AuSb2 (Fm-3m): theory against experiment

### Volume
| source | value | notes |
|---|---|---|
| measured | 24.57 Å³/atom | diffraction |
| SevenNet-0 (machine-learned potential) | 27.15 Å³/atom | calculated |
| r2SCAN meta-GGA | 26.6 Å³/atom | calculated |
| GGA-PBEsol | 25.88 Å³/atom | calculated |
| DFT-LDA | 25.46 Å³/atom | calculated |
| PET-MAD-S 1.6 (machine-learned potential) | 26.49 Å³/atom | calculated |
| CHGNet 0.3.0 (machine-learned potential) | 26.44 Å³/atom | calculated |
| revPBE+D3(BJ) | 25.52 Å³/atom | calculated |
| PET-OMAD-S (machine-learned potential) | 25.88 Å³/atom | calculated |
| GGA-PBE | 27.57 Å³/atom | calculated |
| PET-OMat-S (machine-learned potential) | 27.03 Å³/atom | calculated |
| AM05 | 25.92 Å³/atom | calculated |
| optB86b-vdW | 26.63 Å³/atom | calculated |
| MACE-MPA-0 (machine-learned potential) | 26.72 Å³/atom | calculated |
| optB88-vdW | 27.29 Å³/atom | calculated |

### Lattice constant a
| source | value | notes |
|---|---|---|
| measured | 6.656 Å | diffraction |
| GGA-PBEsol | 6.772 Å | calculated |
| GGA-PBE | 6.876 Å | calculated |